DFT results

Formula  Space group  System  experimental value  Functional  Remark  Result
magnesium manganese aluminum selenide Mg2Mn3AlSe8  R-3m  +2% biaxial strain in (11-20), no Poisson relaxation  -  DFT-PBEsol  -  density of states within about 0.4 eV of the Fermi level 0.371 states/eV per atom; spin polarisation near the Fermi level 67.35 %; largest spin moment on one atom 3.765 μB; energy relative to the unstrained cell 7.309 meV/atom; mean in-plane stress, positive in tension 2.669 GPa
AgNi2Al  P3m1  -2.4% biaxial strain in the (10-10) plane  -  MACE-MPA-0 (machine-learned potential)  -  energy relative to the unstrained cell 10.54 meV/atom; mean in-plane stress, positive in tension -5.293 GPa
InSn4 intermetallic  Ccce  -  -  TPSS  doubtful: it includes the strain energy of another functional's geometry  energy of formation 0.1 eV per atom
trigonal Se  P3221  -  highest zone-centre phonon = 237 cm⁻¹ (trigonal selenium, single crystal, A1, Raman)  PBE+D3(BJ)  doubtful: it relaxed to a cell whose proportions differ from the given one's by over 8%; without LO-TO splitting  top optical phonon 203 cm⁻¹
Ga2SeS  -  sheet  -  PBE+D3(BJ)  doubtful  electron affinity 3.9 eV
Al2GaP2As  P3m1  -  -  DFT-PBEsol  -  lattice constant a 3.910 Å; lattice constant c 9.586 Å; density 3.409 g/cm³; mean distance to the nearest neighbour 2.377 Å
tantalum aluminum carbide Ta3Al3C5  P63/mmc  -  -  DFT-PBEsol  -  volume 11 Å³ per atom
PtCuAl intermetallic  F-43m  -  -  PET-OMat-S (machine-learned potential)  -  volume 16 Å³ per atom
barium titanium tin oxide Ba2TiSnO6  Fm-3m  -  -  DFT-PBEsol  -  energy of formation -2.8 eV per atom
cubic SrSnO3  Pm-3m  at 4 GPa  SrSnO3 (orthorhombic perovskite, Pnma) at ambient pressure: band gap = 4.27 eV (indirect)  GW (G₀W₀@PBE)  -  theoretical band gap 3.4 eV
scandium gallium nitride Sc6GaN7  R-3m  -  -  PET-OMAD-S (machine-learned potential)  -  elastic constant C44 110.5 GPa; Poisson's ratio (Hill average) 0.225; longitudinal speed of sound in a polycrystal 8.736 km/s; transverse speed of sound in a polycrystal 5.207 km/s; elastic Debye temperature 774.4 K
niobium phosphide NbP  P-6m2  -  -  BLYP  -  volume 17 Å³ per atom
TaMo2Cu2Al6 intermetallic  Cm  (001) plane strained biaxially by +1.6%  -  BLYP  -  density of states within about 0.4 eV of the Fermi level 0.467 states/eV per atom
In3GaSe4  P3m1  +2% uniaxial strain along [11-20], other dimensions held  -  PBE+D3(BJ)  -  mean distance to the nearest neighbour 2.621 Å; shortest distance from In to its first shell of neighbours 2.632 Å; longest distance from In to its first shell of neighbours 2.795 Å
lithium nickel chloride Li2NiCl4  Cmmm  -  -  DFT-PBEsol  -  net moment 0.3 μB per atom
Cd3Zn2S3Se2  R3m  -4.5% uniaxial strain along [1-100], other dimensions held  -  DFT (LDA)  -  hole mass (harmonic mean over directions) 0.262 m_e
W3Nb4  R3m  -  -  PET-OMat-S (machine-learned potential)  -  volume 18 Å³ per atom
NiIrGeSi  Pmc21  uniaxially strained by +2.4% along [001]  -  DFT (r2SCAN)  -  lattice constant a 3.331 Å; lattice constant b 6.002 Å; lattice constant c 5.539 Å; density 10.55 g/cm³; mean distance to the nearest neighbour 2.373 Å; shortest distance from Ge to its first shell of neighbours 2.348 Å
Sc2Ni2Sn intermetallic  P4/mbm  -  a = 7.093, c = 3.38 Å (diffraction)  DFT-PBE  -  density 6.285 g/cm³; mean distance to the nearest neighbour 2.630 Å; lattice constant a 7.115 Å; lattice constant c 3.403 Å; mean distance from the Sc site to its 6 nearest neighbours 2.705 Å
Sr2GaSbO6  Fm-3m  -  a = 7.892 Å (cubic); Sr2GaSbO6 (tetragonal, I4/m): density = 6.22 g/cm³  DFT-PBEsol  -  lattice constant a 7.881 Å; density 6.278 g/cm³; mean distance to the nearest neighbour 2.130 Å; shortest distance from O to its first shell of neighbours 1.965 Å; longest distance from O to its first shell of neighbours 1.976 Å
TaNbO5  P21/m  -  -  DFT-PBEsol  -  shortest distance from Ta to its first shell of neighbours 1.929 Å; longest distance from Ta to its first shell of neighbours 2.150 Å
niobium titanium silicide NbTi3Si4  Pmmm  (100) plane strained biaxially by -1.5%  -  DFT-PBE  -  volume 15 Å³ per atom
HfGeTiO6  Imm2  -  -  MACE-MPA-0 (machine-learned potential)  without LO-TO splitting  top optical phonon 649 cm⁻¹
Au2AgSn  P-6m2  +1% biaxial strain in the (0001) plane  -  DFT (LDA)  -  lattice constant a 4.206 Å; lattice constant c 5.385 Å; density 12.49 g/cm³; mean distance to the nearest neighbour 2.718 Å; shortest distance from Sn to its first shell of neighbours 2.784 Å; longest distance from Sn to its first shell of neighbours 2.784 Å